Formula & Symmetry & System & Functional & Remark & Result & experimental value \\
\hline
Co2 Si2 Zr1 & I4/mmm & - & r²SCAN & - & V/N 13.3 Å3/atom & - \\
HfGeO4 & I41/a & - & r²SCAN & - & maximum acousto-optic figure of merit M$_2$ for longitudinal waves 1.18 10⁻¹⁵ s³/kg; Brillouin figure (n⁷p²/ρv)_max 26.9 10⁻⁹ m² s/kg; pressure dependence of the mean index of refraction d⟨n⟩/dP -0.89 10⁻³ per GPa; maximum stress-optic coefficient 4.49 per TPa & - \\
Cd3Te2S & Cmc21 & temperature: 300 & r²SCAN+rVV10 & - & max. principal κ$_L$ (300 K, BTE, r2SCAN) 3.08 W/(m K); average LTC at 300 K excluding isotope scattering, from r2SCAN Boltzmann transport calculations 2.94 W/(m K); r2SCAN BTE 4ph share of heat-carrying phonon scattering at T = 300 K 27.6 %; phonon mean-free-path at a normalised accumulated thermal conductivity of 0.5 at 300 K (Peierls–Boltzmann equation, r²SCAN) 139.3 nm; κ$_{lat}$ along the a axis at 300 K from the phonon Boltzmann equation in r2SCAN 2.85 W/(m K); lattice contribution to the thermal conductivity along b at 300 K (Boltzmann transport, r2SCAN meta-GGA) 2.81 W/(m K) & - \\
Al2 In1 P3 & Cc & - & Boltzmann equation in r²SCAN+rVV10 & - & wave-like tunneling fraction of the lattice thermal conductivity at 300 K from r2SCAN with van der Waals corrections 0.48 %; highest-to-lowest directional ratio of lattice thermal conductivity κ$_l$ at 300 K obtained by solving the BTE with r2SCAN force constants 1.21; smallest eigenvalue of the κ$_L$ tensor at 300 K (r2SCAN-BTE) 21.52 W/(m K); mean fractional phonon linewidth ⟨Γ/ω⟩ at T = 300 K from vdW-corrected r²SCAN 0.5 %; κ$_l$,avg (300 K, phonon BTE, r2SCAN) 24.27 W/(m K) & - \\
LaY3Se6 & P21/m & - & Boltzmann equation in r²SCAN+rVV10 & - & relative coherence contribution to the lattice thermal conductivity at 300 K (BTE, r2SCAN) 8.84 %; highest-to-lowest directional ratio of lattice thermal conductivity κ$_l$ at 300 K obtained by solving the BTE with r2SCAN force constants 1.87; smallest eigenvalue of the κ$_L$ tensor at 300 K (r2SCAN-BTE) 1.87 W/(m K); average phonon linewidth-to-frequency ratio at 300 K from the Boltzmann transport equation with r2SCAN 1.20 %; κ$_l$,avg (300 K, phonon BTE, r2SCAN) 2.58 W/(m K) & - \\
zircon gadolinium vanadate & - & - & HSE06, on the structure from r²SCAN+U, of the electrons alone, at long wavelengths & - & n 1.957; optical birefringence 0.184 & - \\
Sc$_6$Ni$_{16}$Si$_7$ G-phase & - & - & r²SCAN, for the best-conducting or the mean polarisation & above a zero of ε1 at 2.34 eV that is too damped to count & lowest plasmon energy (best-conducting or mean polarization) 17.70 eV & - \\
NaCl-type lutetium monotelluride & - & - & r²SCAN & - & net magnetization 0.00 Bohr magnetons per atom & - \\
In1 Sc1 Zr2 & I4/mmm & - & r²SCAN, for the best-conducting or the mean polarisation & above a zero of ε1 at 0.99 eV that is too damped to count & lowest plasmon energy (best-conducting or mean polarization) 15.03 eV & - \\
Au4GeO4 & P42/n & - & AMSET without the carriers' screening of phonons (r²SCAN's bands fitted to HSE06's, with spin-orbit coupling) & - & relative contribution of polar optical phonons to hole scattering in the pure crystal at 600 K 77 %; AMSET p-type PF_best/PF_worst at 600 K and the optimal doping for the best axis 2.6; peak thermoelectric power factor (PF) for holes along the most favorable axis calculated with AMSET at 600 K 14.2 μW/(cm K²); AMSET electrical conductivity at 600 K for a hole concentration of 10¹⁹ cm⁻³ 10 S/cm; μ$_p$ from AMSET at 600 K and 10¹⁹ holes/cm³ 6 cm²/Vs & - \\
Ba1 Ga2 Ge2 O8 & P2$_1$/c & - & HSE & - & calculated energy gap 5.33 eV & - \\
B2 Cu2 S3 Se1 & C2 & - & r²SCAN & - & incompressibility 116 GPa & - \\
Ba2VN3 & Cmce & - & r²SCAN & - & net magnetization 0.00 Bohr magnetons per atom & - \\
AlSiO3 & P-31m & temperature: 300 & Boltzmann equation in the hybrid HSE06 & - & orientationally averaged κ$_{ph}$ at T = 300 K from the BTE with HSE06 force constants 59.22 W/(m K); lattice thermal conductivity along the least conductive direction at 300 K (BTE, HSE06) 45.25 W/(m K); ratio of κ$_L$ along the most conductive direction to that along the least conductive at 300 K (Boltzmann transport, HSE06) 1.46; mean relative phonon linewidth at 300 K (BTE, HSE06) 0.55 %; fractional contribution of the wave-like channel to κ$_{ph}$ at T = 300 K (BTE, HSE06 force constants) 1.06 % & - \\
marcasite-type ruthenium diarsenide & Pnnm & temperature: 300 & Boltzmann equation in the hybrid HSE06 & - & orientationally averaged κ$_{ph}$ at T = 300 K from the BTE with HSE06 force constants 42.28 W/(m K); lattice thermal conductivity along the least conductive direction at 300 K (BTE, HSE06) 38.59 W/(m K); ratio of κ$_L$ along the most conductive direction to that along the least conductive at 300 K (Boltzmann transport, HSE06) 1.26; mean relative phonon linewidth at 300 K (BTE, HSE06) 0.23 %; fractional contribution of the wave-like channel to κ$_{ph}$ at T = 300 K (BTE, HSE06 force constants) 0.22 % & thermal conductivity 16 W/(m K) (polycrystal, 295 K, laser flash) \\
ordered MoTe$_{0.5}$Se$_{1.5}$ & P3m1 & - & vdW-DF-cx & - & calculated density 7.28 g/cm^3; energy above the convex hull of competing phases 19 meV per atom & - \\